Calculated properties

RuTa (No. 166) / SevenNet-0 (machine-learned potential) / mean atomic volume 17 Å^3/atom; vs observed: RuTa (P4/mmm): volume 15.37 Å³/atom (diffraction)
HfLaO6RbZr (No. 8), +3% shear, axes [010] and [001] / SevenNet-l3i5 (machine-learned potential) / total energy per atom referenced to zero strain 2.571 meV/atom / shear stress τ 2.047 GPa
beta-CdH2O2 / LDA / c13 35.83 GPa / c33 77.05 GPa / c44 21.66 GPa / Poisson's ratio (Voigt–Reuss–Hill average) 0.314
NbReS2Se2 (No. 187), biaxially strained by -3% in the (0001) plane / r²SCAN+D3(BJ) / strain component in the direction normal to (0001) 0.371 %
BrHgP (No. 8), biaxially strained by +1.5% in the (001) plane / LDA / mean atomic volume 26 Å^3/atom
SrAl2TiO6 (P4/mmm), on the lattice of SrAl2ZrO6 / PBE / m_e* 0.91 m0
SnGe3O8 (Cmmm), -1.5% uniaxial strain along [001] / PBEsol / m_e* 0.18 m0
Co3NiSi8 (No. 65), biaxially strained by -3% in the (001) plane / PBEsol / D(E) averaged from about 0.4 eV below to about 0.4 eV above E_F 0.259 states/eV per atom / mean in-plane stress (negative in compression) -11.59 GPa